Simulation summary

* TaNbC [#26]: HSE cell volume per atom 13.8 A^3/atom
* Sn2TeSeO10 [#5]: r2SCAN+rVV10 cell volume per atom 14.7 A^3/atom
* NaMg2AlS4 [#121]: r²SCAN cell volume per atom 22.7 A^3/atom
* ordered In3Se0.5S0.5 [#10]: PET-OMat-S (machine-learned potential) cell volume per atom 27.2 A^3/atom
* Mg2MnBr6 [#162]: SCAN+rVV10 cell volume per atom 26.6 A^3/atom
* ordered Mg0.75Zn0.25LaSn [#12]: r2SCAN+SOC cell volume per atom 28.4 A^3/atom
* BaSb2O6 [#162]: GGA-PBEsol cell volume per atom 15.7 A^3/atom; vs experimental value: volume 15.59 Å³/atom (294 K, diffraction)
* NbO2F [#74]: r²SCAN cell volume per atom 15.2 A^3/atom
* NiAl [#198]: r²SCAN cell volume per atom 12.0 A^3/atom; vs experimental value: NiAl (Pm-3m): volume 11.96 Å³/atom (diffraction)
* WRu2Ga [#123]: PET-OMAD-S (machine-learned potential) cell volume per atom 13.9 A^3/atom
* Mg4La4ZnCd3In4 [P-43m]: PET-MAD-S 1.6 (machine-learned potential) cell volume per atom 25.2 A^3/atom
* CaPb3Ag4Bi4 [Cm]: MACE-MPA-0 (machine-learned potential) cell volume per atom 28.7 A^3/atom
* WNi2Co [Ama2]: GGA-PBEsol cell volume per atom 11.4 A^3/atom
* HfIrSb [#111]: vdW-DF3-opt2 cell volume per atom 21.4 A^3/atom
* ZrRuCoGa [#216]: PET-OMat-S (machine-learned potential) cell volume per atom 14.8 A^3/atom
* Zn7S3Te2Se2 [#44]: MACE-MPA-0 (machine-learned potential) cell volume per atom 23.7 A^3/atom